* Ag9Li (No. 123): r²SCAN+SOC heat of formation -0.03 eV/atom
* SSc3Zn (No. 221): r²SCAN crystallographic density Dx 3.547 g/cm³, average nearest-neighbour interatomic distance 2.584 angstrom, a 4.773 angstrom, mean bond length between the S site and its 6 nearest neighbours 2.387 angstrom
* yttrium fluoroselenide (YSeF) (No. 187): r²SCAN+D3(BJ) computed electronic band gap 1.86 eV
* Sn3S3Se2Te (R3): rVV10 (remark: doubtful: the gap is so narrow that the bands may be inverted) hole effective mass (harmonic mean over directions) 0.585 mₑ
* Co2Si3W (No. 115): MVS electron effective mass 0.58 mₑ
* AcRb2Te4Y (No. 10): GGA-PBEsol heat of formation -1.41 eV/atom
* Ag3Sc2 (No. 139): GAM K0 70 GPa
* Br2I4InRb2Sc (No. 2): GGA-PBEsol (remark: doubtful) electron effective mass 0.93 mₑ
* BaMg2O8Sb2 (No. 148): PET-OMat-S+D3(BJ) (machine-learned potential) min. optical phonon freq. at Γ (imag. as negative) 53.51 1/cm
* Fr2AsOCl4F (I4mm), -1.6% uniaxial strain along [001]: HSE (remark: without LO-TO splitting) highest optical phonon frequency at Γ 871 1/cm
* BrGaI2 (No. 2): SevenNet-0+D3(BJ) (machine-learned potential) K0 9 GPa
* ordered Sc0.5Al0.5N (No. 115), 4 GPa: r²SCAN V/N 12.1 A^3/atom
* InAlN2 (P3m1), at 4 GPa: PET-OMAD-S (machine-learned potential) V/N 12.6 A^3/atom
* AgCsMgS2 (No. 67): r²SCAN heat of formation -1.22 eV/atom
* KInH2 (Cmcm): PBEsol0 computed electronic band gap 2.37 eV
* CrIrNiPt (No. 47): PET-OMat-S (machine-learned potential) (remark: without LO-TO splitting) highest optical phonon frequency at Γ 236 1/cm
* Cl6Fr2InTl (No. 225): r²SCAN a 11.14 angstrom, crystallographic density Dx 4.702 g/cm³, average nearest-neighbour interatomic distance 2.863 angstrom
* Ga2O6Sr3 (No. 139): HSE computed direct band gap 3.590 eV
* HP3-silicon disulfide: GGA-PBEsol computed electronic band gap 2.91 eV
* Cd5HgSe2Te4 (No. 156): TM computed direct band gap 0.268 eV
* MoCoRh5Ga (Pmmm): GGA-PBEsol V/N 13.3 A^3/atom
* CoPS (Pmn21): MS2 (remark: doubtful) electron effective mass 0.84 mₑ
* r-BN (R3m), at 1.5 GPa: HSE computed electronic band gap 5.29 eV; vs expt.: BN (3-layer polytype, R3m) at ambient pressure: optical gap = 5.95 eV (8 K, micro-photoluminescence)
* CoPRh (No. 129): GGA-PBEsol min. optical phonon freq. at Γ (imag. as negative) 113.0 1/cm